Simulation summary

TaSn2S4Se2 (P1, triclinic), neutral Se monovacancy (next to 1 Sn and 2 Ta), 36-atom simulation cell, with respect to the elemental phases
functional: HSE06+D3(BJ)
remark: doubtful: it includes the strain energy of another functional's geometry
E_form: 1.91 eV

D019 MoIr3, In substituting for Mo, doped with 25% indium
functional: r2SCAN+rVV10
average DOS within approximately ±0.4 eV of the Fermi level: 0.513 states/eV per atom

HfZrTiNi4As3P (Pm, monoclinic)
functional: HSE06
remark: doubtful: the average over energy may be far from the value at the Fermi level itself, and can even change the other way
average DOS within approximately ±0.4 eV of the Fermi level: 0.196 states/eV per atom

SrZrO3 (Imma)
functional: PBEsol
V/N: 13.8 Å^3/atom
measured: SrZrO3 (Pnma): volume 13.79 Å³/atom (diffraction)

YRh2B2C, (100) film, ca. 8 Å thick, outermost rhodium exchanged for copper
functional: PBEsol
calculated energy gap: 0.00 eV

MgY3Rh8 (Cm), neutral Rh vacancy (site 1 of 4), 36-atom cell
functional: PBEsol
average DOS within approximately ±0.4 eV of the Fermi level: 0.782 states/eV per atom

Ba4Sr4Ca5 (I4/m), (100) surface, 7.4 Å film
functional: vdW-DF2
average DOS within approximately ±0.2 eV of the Fermi level: 1.460 states/eV per atom

Pb3Sn3S2Se4 (P-3m1, trigonal)
functional: HSE06
calculated largest energy gap near the Fermi level: 0.207 eV
calculated energy separation between the highest filled and lowest empty states: 0.207 eV

MoPt3Ni3 (P63/m)
functional: SevenNet-l3i5 (machine-learned potential)
incompressibility: 156 GPa

V4Al5 (I4/mmm, tetragonal)
functional: LDA
average DOS within approximately ±0.4 eV of the Fermi level: 0.731 states/eV per atom

Y2Au2SiGe (Cm, monoclinic)
functional: PBEsol
V/N: 20.0 Å^3/atom

V2CoAl (I4/mmm, tetragonal), neutral Al monovacancy, 32-atom simulation cell, with respect to the elemental phases
functional: PBEsol
E_form: 3.29 eV